[DFT-PBEsol] wurtzite ZnO in P63mc, +1% biaxial strain in the (0001) plane: elastic constant C13 = 106.3 GPa, elastic constant C33 = 197.6 GPa, elastic constant C44 = 37.16 GPa, energy relative to the unstrained cell = 1.125 meV/atom, mean in-plane stress, positive in tension = 2.131 GPa, Poisson's ratio (Hill average) = 0.369 [lab value: ZnO (P63mc): C44 42.5 GPa (at room temperature, on a single crystal); unstrained ZnO (P63mc): C33 210.9 GPa (single crystal, 300 K); unstrained ZnO (hexagonal, P63mc): Poisson's ratio 0.358 (293 K, polycrystal average from single-crystal data); unstrained ZnO (zincite, P63mc): C13 104 GPa (single crystal, 298 K)]
[DFT-PBEsol] HfNbCN in P3m1: elastic constant C13 = 144.0 GPa, elastic constant C33 = 593.2 GPa, elastic constant C44 = 124.8 GPa, Drude plasma energy (mean over directions) = 3.412 eV, Drude plasma energy (in the basal plane) = 2.783 eV, Drude plasma energy (along c) = 4.409 eV
[DFT-PBEsol] D022 Al₃V: elastic constant C13 = 49.02 GPa, elastic constant C33 = 277.1 GPa, elastic constant C44 = 107.6 GPa, Poisson's ratio (Hill average) = 0.176, longitudinal speed of sound in a polycrystal = 8.392 km/s, transverse speed of sound in a polycrystal = 5.261 km/s
[DFT-PBE] WC-type VN: elastic constant C13 = 127.0 GPa, elastic constant C33 = 888.4 GPa, elastic constant C44 = 268.2 GPa, Poisson's ratio (Hill average) = 0.192, longitudinal speed of sound in a polycrystal = 10.40 km/s, transverse speed of sound in a polycrystal = 6.420 km/s [lab value: VN (Fm-3m): Poisson's ratio 0.256 (film, VRH average of measured elastic constants)]